DFT results

compound, symmetry, system, theory, result, measured
Tl3Cu3Ta2S8, C2, -, DFT (r2SCAN), net magnetization 0.00 μB per atom, -
CuAlOSe, "P4/nmm, tetragonal", -, DFT (r2SCAN), B0 114 GPa, -
ScGe2, Cmcm, -, r2SCAN+rVV10, B0 89 GPa, -
Ba24W6TcSbO48, "Fm-3m, cubic", no spin, hybrid DFT (HSE06), cell volume per atom 17.3 Å³ per atom, -
CdRh2O4, "Pnma, orthorhombic", -, DFT (r2SCAN), density 8.36 g/cm3; energy relative to competing phases 40 meV per atom; cohesive energy (E_coh) 4.34 eV atom⁻¹, -
monoclinic wolframite scandium niobate, -, -, DFT (r2SCAN), elongation of the equilibrium crystal shape 1.22; flatness of the equilibrium crystal shape 1.204; area fraction of the dominant facet family in the Wulff shape 23 %; weighted surface energy γ̄ (Wulff shape) 1.16 J/m2; energy of formation for a particle 5 nanometres in size -3.252 eV atom⁻¹; Wulff shape sphericity Ψ 0.93, -
barium hydride iodide (BaHI), "P4/nmm, tetragonal", -, hybrid DFT (HSE06), cell volume per atom 29.2 Å³ per atom, volume 30.56 Å³/atom (diffraction)
SrPbO2, "P21/m, monoclinic", "temperature: 300, mass of: Pb, mass: 87.6", "Boltzmann equation in the hybrid HSE06+D3, with Pb's mass set to 87.6", "⟨κl⟩ (300 K, BTE, HSE06, one element assigned a different mass) 5.21 W m⁻¹ K⁻¹; phonon thermal conductivity κph in the best heat-conducting direction at room temperature from HSE06 Boltzmann transport, with the mass of one atomic species altered 8.71 W m⁻¹ K⁻¹; lattice thermal conductivity along the least conductive direction at room temperature (BTE, HSE06, atomic mass of one element changed) 1.66 W m⁻¹ K⁻¹; ratio of maximum to minimum directional lattice thermal conductivity at room temperature from the Boltzmann transport equation with HSE06 and a modified atomic mass for one element 5.25; isotopically pure κ_lat at room temperature (orientational average, phonon BTE, HSE06, mass substitution on one element) 5.22 W m⁻¹ K⁻¹; average phonon linewidth-to-frequency ratio at room temperature from the HSE06 Boltzmann transport equation with the mass of one element altered 2.78 %", -
CeFe6Ga6, "Immm, orthorhombic", -, DFT (r2SCAN), cell volume per atom 14.6 Å³ per atom, -
GaAlN2, "P3m1, trigonal", -, "RPA on RPBE's orbitals, for r2SCAN's lowest face", surface energy in the random phase approximation 2.18 J/m2, -
ZrVW, "Imma, orthorhombic", (1 2 1) surface plane, DFT (r2SCAN), vacuum work function 3.77 eV, -
Gd2ZnTiO6, "P21/c, monoclinic", -, r2SCAN+U+rVV10, site magnetic moment (max.) 6.85 μB; magnetisation μ0M 0.00 T; energy of the lowest non-ferromagnetic order relative to the ferromagnetic state -2 meV per magnetic atom, -
Pd2ZrIn, Fm-3m, no spin, DFT (r2SCAN), cell volume per atom 17.8 Å³ per atom, -
Hg3ZnTe4, "P-43m, cubic", (1 0 0) surface plane, r2SCAN+rVV10, semilocal ionization energy 4.91 eV; semilocal EA 4.75 eV, -
Sc3As2S, "Immm, orthorhombic", -, DFT-PBEsol, density 4.64 g/cm3; energy relative to competing phases -3 meV per atom; N(EF) 0.28 per eV per atom, -
Ca7FeNb8F48, "P-1, triclinic", -, hybrid DFT (HSE06), calculated bandgap energy 2.22 eV, -
HgBe2Se3, "Fdd2, orthorhombic", no spin, DFT (r2SCAN), cell volume per atom 20.6 Å³ per atom, -
Cs8CoAu8I16Br7, "P1, triclinic", -, r2SCAN+rVV10, enthalpy of formation -0.83 eV atom⁻¹, -
Ni3IrSb8, "P2/m, monoclinic", -, DFT (r2SCAN), enthalpy of formation -0.24 eV atom⁻¹, -
antiperovskite Ca3GeN, -, -, r2SCANh, enthalpy of formation -0.84 eV atom⁻¹, -
orthorhombic TiNiSi, -, -, DFT (r2SCAN), net magnetization 0.00 μB per atom, -
TlLa12Ag3Ge4S28, "P3, trigonal", -, r2SCANh, net magnetization 0.00 μB per atom, -
SrCd3O4, C2/m, -, hybrid DFT (HSE06), cell volume per atom 13.9 Å³ per atom, -
YMg3V4O12, "R3, rhombohedral", no spin, DFT (r2SCAN), calculated bandgap energy 0.00 eV, -